1. Ba2ZnO3 (space group Pnma): DFT (PBEsol) atomic volume 16.6 Å^3/atom [lab value: Ba2ZnO3 (C2/c): volume 17.36 Å³/atom (diffraction)]
2. dicobalt boride (space group I4/mcm), (001)-plane biaxial strain: +1.6%: hybrid DFT (HSE06) near-Fermi-level density of states (DOS, window half-width ≈ 0.2 eV) 0.259 states/eV per atom, DOS spin polarization near E_F -10.01 %, largest single-site spin moment (m_max) 1.730 Bohr magnetons, E(ε) − E(0) 4.055 meV atom⁻¹, mean in-plane stress σ_∥ (positive = tensile) 4.409 GPa [lab value: unstrained Co2B (I4/mcm): ordered moment 0.764 μB (for Co, saturation magnetization)]
3. CaMg7 (space group P-6m2): DFT (PBEsol) polycrystalline transverse sound velocity 2.685 km/s, Debye temperature (elastic) 308.5 K
4. In3P2Sb (space group I-4m2), at 3 gigapascals: DFT (r2SCAN) (remark: without LO-TO splitting) highest optical phonon frequency at Γ 322 cm^-1 [lab value: In3P2Sb (alloy, F-43m): highest zone-centre phonon 295 cm⁻¹ (film, room-temperature Raman scattering)]